First-principles data

ZnSb<sub>2</sub> [No. 33], temperature: 600, bands: hse06, carriers: electrons, doping: 19 / AMSET without the carriers' screening of phonons (r2SCAN's bands fitted to HSE06's, with spin-orbit coupling) / rate at which polar phonons scatter electrons in the pure crystal at 600 K: 15.4 per ps / Seebeck coefficient with 10¹⁹ electrons per cm³ at 600 K by AMSET: -387 μV/K
AgSbO<sub>3</sub> [No. 216] / r2SCAN, harmonic / lowest optical phonon at Γ (negative if imaginary) by r2SCAN: 48 cm⁻¹ / highest phonon at Γ without the LO shift by r2SCAN: 825 cm⁻¹ / lowest phonon among the waves that double the cell (negative if imaginary) by r2SCAN: 8 cm⁻¹ / most imaginary phonon (negative, or 0 if there is none) by r2SCAN: 0 cm⁻¹ / top of the phonon spectrum by r2SCAN: 845 cm⁻¹ / mean phonon frequency by r2SCAN: 331 cm⁻¹
Ca<sub>2</sub>SnO<sub>4</sub> [No. 55] / HSE06 / calculated band gap: 4.50 eV [measured: band gap = 5.05 eV]
OF [No. 15] / HSE06 / calculated band gap: 4.46 eV
Sm<sub>8</sub>Si<sub>4</sub>O<sub>14</sub>Te<sub>5</sub>Se [No. 141] / HSE06, on the structure from r2SCANh / electronic permittivity in HSE06: 5.79
ZrNb<sub>13</sub>N [No. 123] / r2SCAN / density: 8.35 g/cm³ / energy above competing phases: 15 meV/atom / cohesive energy: 6.52 eV/atom / states at Fermi level: 1.21 per eV per atom
Se<sub>5</sub>S [No. 15], temperature: 300 / derived from AMSET without the carriers' screening of phonons (r2SCAN's bands fitted to HSE06's, with spin-orbit coupling), and from the phonons' Boltzmann equation (r2SCAN+rVV10) / peak figure of merit with electrons at 600 K for the lattice scaled from 300 K: 2.06
K2NiF4-type Ba<sub>2</sub>ZrO<sub>4</sub> / r2SCAN / bulk modulus: 116 GPa
Sr5Pd4S [P-4m2] / r2SCAN / bulk modulus: 43 GPa
ordered AgIn<sub>0.5</sub>Al<sub>0.5</sub>Te<sub>2</sub> [No. 7], (010) slab / r2SCAN / ionization potential: 5.56 eV
Bi<sub>6</sub>Mo<sub>2</sub>TeO<sub>18</sub> [No. 7] / r2SCAN / bulk modulus: 52 GPa
CsGaP<sub>2</sub> [No. 14] / r2SCAN / lattice thermal conductivity along a at 300 K by the Boltzmann equation in r2SCAN: 2.61 W/(m K) / lattice thermal conductivity along b at 300 K by the Boltzmann equation in r2SCAN: 2.39 W/(m K) / lattice thermal conductivity along c at 300 K by the Boltzmann equation in r2SCAN: 0.77 W/(m K) / free path beyond which half of the heat is carried at 300 K by the Boltzmann equation in r2SCAN: 17.6 nm / mean lattice thermal conductivity with one isotope of each element at 300 K by the Boltzmann equation in r2SCAN: 1.90 W/(m K) / share of the heat-carrying phonons' scattering that is by four-phonon collisions at 300 K by the Boltzmann equation in r2SCAN: 7.9 %
Cs<sub>2</sub>CdSnTe<sub>4</sub> [No. 121], temperature: 300 / HSE06 / lattice thermal conductivity in its best direction at 300 K by the Boltzmann equation in HSE06: 1.09 W/(m K) / mean lattice thermal conductivity with one isotope of each element at 300 K by the Boltzmann equation in HSE06: 0.61 W/(m K) / share of the heat-carrying phonons' scattering that is by four-phonon collisions at 300 K by the Boltzmann equation in HSE06: 15.1 % / free path beyond which half of the heat is carried at 300 K by the Boltzmann equation in HSE06: 8.2 nm / lattice thermal conductivity along a at 300 K by the Boltzmann equation in HSE06: 0.36 W/(m K) / lattice thermal conductivity along b at 300 K by the Boltzmann equation in HSE06: 0.36 W/(m K)
Ti<sub>3</sub>Be<sub>4</sub>C<sub>5</sub> [No. 166] / r2SCAN / volume: 8.5 Å³ per atom
TaV<sub>3</sub>O<sub>10</sub> [No. 85] / r2SCAN+rVV10 / volume: 12.2 Å³ per atom
MgSi<sub>12</sub>C<sub>12</sub> [No. 156], (0001) slab / r2SCAN (remark: may be polar) / surface energy: 1.86 J/m²
TmTa5B12 [R-3m] / r2SCAN / density: 11.83 g/cm³ / states at Fermi level: 0.246 per eV per atom
ScMn [P4/mmm] / r2SCAN / shear modulus: 44 GPa / Young's modulus: 108 GPa
Mo<sub>2</sub>TcC [No. 166], (10-14) slab / r2SCAN / work function: 4.57 eV
BaSbSe<sub>2</sub>F [No. 4] / r2SCAN+rVV10 / volume: 27.6 Å³ per atom [measured: BaSbSe2F (P-1): volume = 26.88 Å³/atom (293 K, diffraction)]
Ti<sub>4</sub>Ta<sub>4</sub>Fe<sub>15</sub>Si<sub>9</sub> [No. 216], j: 0.7, double counting: fixed, bands: r2scan, kelvin: 600 / r2SCAN+DMFT at 600 K with J = 0.7 eV and a fixed double counting / resistivity's change with a tenth of the assumed scattering rate: 16 % / paramagnet's electronic thermal conductivity at 600 K by DMFT: 3.5 W/(m K)
NiMnO<sub>2</sub> [No. 166], temperature: 300, grain: 20 / Boltzmann equation in the hybrid HSE06 / mean width of the phonons, as a share of their frequency, at 300 K by the Boltzmann equation in HSE06: 2.78 % / share of the lattice thermal conductivity that is tunnelling between modes at 300 K by the Boltzmann equation in HSE06: 1.89 %
ordered Hg<sub>0.25</sub>Zn<sub>0.75</sub>O [No. 31] / r2SCAN / density: 7.33 g/cm³ / energy above competing phases: 54 meV/atom / cohesive energy: 3.30 eV/atom
Sr<sub>2</sub>Bi<sub>2</sub>O<sub>5</sub> [No. 11] / r2SCAN / formation energy: -2.13 eV per atom